DFT results

* CoNiZnSn (space group P4mm), -1.2% biaxial strain in the (001) plane: GGA-PBE density of states within about 0.2 eV of the Fermi energy 0.518 states/eV per atom, near-E$_F$ spin polarization 1.94 %, max. atomic spin moment m$_s$ 0.718 Bohr magnetons, strain energy 2.365 meV/atom, average in-plane stress (σ$_{xx}$ + σ$_{yy}$)/2 (tensile > 0) -2.025 GPa
* distrontium silicide (space group Pnma): SevenNet-0+D3(BJ) (machine-learned potential) volume per atom 32.0 Å^3/atom; vs observed: volume 33.35 Å³/atom (diffraction)
* TaNiAl$_2$ (space group I4/mmm), at 4.5 GPa: RPBE volume per atom 14.6 Å^3/atom
* YCo$_2$Si$_2$ (space group I4/mmm), constrained to the YCo$_2$Ge$_2$ lattice: r²SCAN density of states within about 0.2 eV of the Fermi energy 0.452 states/eV per atom
* BaTiO3 (space group Amm2): GGA-PBE (remark: doubtful) frequency of the lowest Γ-point optical mode (negative values denote imaginary frequencies) -61.60 1/cm
* GdYSi$_4$ (space group I-4m2): r²SCAN (remark: doubtful: it includes the strain energy of another functional's geometry) ΔE$_f$ -0.57 eV atom⁻¹
* CdHgZn2S4 (space group Cm), -3% biaxial strain in the (100) plane, other dimensions held: GGA-PBEsol conduction-band effective mass 0.12 mₑ
* rock-salt LiCl (space group Fm-3m), -2% biaxial strain in the (001) plane: PBE+D3(BJ) calculated smallest valence-to-conduction band gap at the same k-point 6.787 eV; vs observed: unstrained LiCl (rock salt, Fm-3m): band gap 9.4 eV (mostly low-temperature values)
* ordered YIn$_{0.5}$Ga$_{0.5}$O$_3$ (space group P-6m2), at 12 GPa: GGA-PBE volume per atom 12.7 Å^3/atom
* BaCoFeAs$_2$ (space group I-4m2): MACE-MPA-0 (machine-learned potential) G$_H$ 33.93 GPa, Hill Young's modulus E$_H$ 90.14 GPa, C11 143.1 GPa, C12 48.76 GPa, C13 76.17 GPa, C33 101.4 GPa
* La$_2$ScAlO$_6$ (space group I4/m), +1% (001) biaxial strain: r²SCAN calculated smallest valence-to-conduction band gap at the same k-point 4.105 eV
* TiCu (space group P-6m2), at 10 GPa: revPBE volume per atom 13.8 Å^3/atom; vs observed: TiCu (P4/mmm) at ambient pressure: volume 14.08 Å³/atom (diffraction)
* SnSiO4 (space group I-4): GGA-PBE frequency of the lowest Γ-point optical mode (negative values denote imaginary frequencies) 116.4 1/cm, mean electronic dielectric constant ε$_∞$ 2.612, orientationally averaged refractive index in the long-wavelength limit 1.616, signed birefringence (n$_ε$ − n$_ω$) 0.020
* Ge$_2$Si (space group P3m1), [11-20] axis strained uniaxially by +2%: GFN1-xTB (tight binding) strain energy 2.766 meV/atom, tension-positive uniaxial stress 1.856 GPa
* Cd7Se2Te5 (space group R3m): PET-OMat-S (machine-learned potential) bulk elastic modulus 37 GPa
* TiBi$_2$FeO$_6$ (space group C2/m): GGA-PBEsol ΔE$_f$ -1.68 eV atom⁻¹
* C15 TaCo$_2$ (space group Fd-3m): revTPSS density of states within about 0.2 eV of the Fermi energy 1.323 states/eV per atom, near-E$_F$ spin polarization -27.82 %, max. atomic spin moment m$_s$ 0.400 Bohr magnetons
* Ba2AgSb (space group Fm-3m): GGA-PBE lattice parameter a 8.371 Å, ρ$_{calc}$ 5.709 g/cm3, avg. NN distance r$_{NN}$ 3.625 Å, shortest Sb–neighbor distance in the first coordination shell 3.625 Å, longest Sb–neighbour distance in the first coordination sphere 3.625 Å
* ordered Sn$_{0.25}$Si$_{0.75}$O$_2$ (space group C2/m): SevenNet-0 (machine-learned potential) ΔE$_f$ -2.31 eV atom⁻¹
* WSnS4 (space group Imma), -2% biaxial strain in the (001) plane: GGA-PBEsol density of states within about 0.4 eV of the Fermi energy 0.397 states/eV per atom, strain energy 4.874 meV/atom, average in-plane stress (σ$_{xx}$ + σ$_{yy}$)/2 (tensile > 0) -1.720 GPa
* ordered Ba$_{0.5}$Sr$_{0.5}$HfO$_3$ (space group P4/mmm): HSE06@PBE calculated E$_{gap}$ 5.45 eV
* spinel CdIn2O4 (space group Fd-3m): HSE06@PBE calculated smallest valence-to-conduction band gap at the same k-point 2.360 eV
* AgIn$_2$ (space group I4/mmm): SevenNet-0 (machine-learned potential) volume per atom 23.1 Å^3/atom; vs observed: AgIn2 (I4/mcm): volume 22.17 Å³/atom (diffraction)
* CoMnNiS$_4$ (space group Imma): GGA-PBE ΔE$_f$ -0.53 eV atom⁻¹